{"formula": "BN", "sg": "Fmm2", "case": "sheet, 4 layers", "xc": "HSE06@PBE", "calculated smallest direct gap [eV]": 5.436, "lab value": "BN (hexagonal (layered), P63/mmc): smallest direct gap 6.42 eV (film, 300 K, photocurrent excitation spectroscopy)"}
{"formula": "YScInN3", "sg": "Imm2", "case": "(010) surface, 4.7 Å film", "xc": "r2SCAN+rVV10", "calculated smallest direct gap [eV]": 1.901}
{"formula": "BAs", "sg": "P63/mmc", "case": "sheet, 3 layers", "xc": "HSE06", "calculated smallest direct gap [eV]": 0.346, "lab value": "bulk BAs (zinc blende, F-43m): smallest direct gap 4.12 eV (300 K, spectroscopic ellipsometry)"}
{"formula": "Sb₂Te₃", "sg": "R3̄m", "case": "isolated sheet, 2 ML", "xc": "LDA", "calculated smallest direct gap [eV]": 0.374}
{"formula": "YNaOS", "sg": "P3m1", "case": "(11-20) surface, 6.4 Å film", "xc": "LDA", "calculated smallest direct gap [eV]": 2.691}
{"formula": "ferroelectric orthorhombic HfO₂", "case": "(100) facet, 7.8 Å slab", "xc": "PBEsol", "remark": "doubtful: the cells may differ in a second way, such as a distortion that only some of them made, so their differences needn't come from the stated change", "calculated smallest direct gap [eV]": 4.120, "lab value": "bulk HfO2 (phase not stated): smallest direct gap 5.9 eV"}
{"formula": "HfTiO4", "sg": "I-4m2", "case": "(100) surface, 5.8 Å film", "xc": "HSE06", "calculated smallest direct gap [eV]": 4.501}
{"formula": "Si2CN4", "sg": "Aea2", "case": "(100) surface, 11.0 Å film", "xc": "HSE06@PBE", "calculated smallest direct gap [eV]": 5.171}
{"formula": "Pb₃Se₂Te", "sg": "I4/mmm", "case": "(110) facet, 6.2 Å slab", "xc": "PBE0@PBE", "calculated smallest direct gap [eV]": 2.079}
{"formula": "MgZnSe₂", "sg": "P3m1", "case": "(112̄0) facet, 6.2 Å slab", "xc": "PBE+D3(BJ)", "calculated smallest direct gap [eV]": 2.781}
{"formula": "NaSnP", "sg": "P63mc", "case": "(11-20) surface, 7.9 Å film", "xc": "r2SCAN", "calculated smallest direct gap [eV]": 1.199}
{"formula": "InGaAlAs₃", "sg": "Imm2", "case": "(010) facet, 10.4 Å slab", "xc": "HSE06@PBE", "calculated smallest direct gap [eV]": 1.553}
{"formula": "InOCl", "sg": "Pmmn", "xc": "HSE06", "calculated smallest direct gap [eV]": 4.119}
{"formula": "RbBa₂PCl₂", "sg": "P6̄m2", "case": "(112̄0) facet, 8.9 Å slab", "xc": "PBE0@PBE", "calculated smallest direct gap [eV]": 2.205}
{"formula": "alpha-V₂O₅", "sg": "Pmmn", "xc": "HSE06", "calculated smallest direct gap [eV]": 3.576, "lab value": "smallest direct gap 2.3 eV (powder, diffuse reflectance)"}
{"formula": "Ga₅AsSb₄", "sg": "I4̄", "xc": "HSE06@PBE", "calculated smallest direct gap [eV]": 0.762, "lab value": "GaAs0.2Sb0.8 (alloy, F-43m): band gap 0.68 eV (polycrystal, 300 K, optical)"}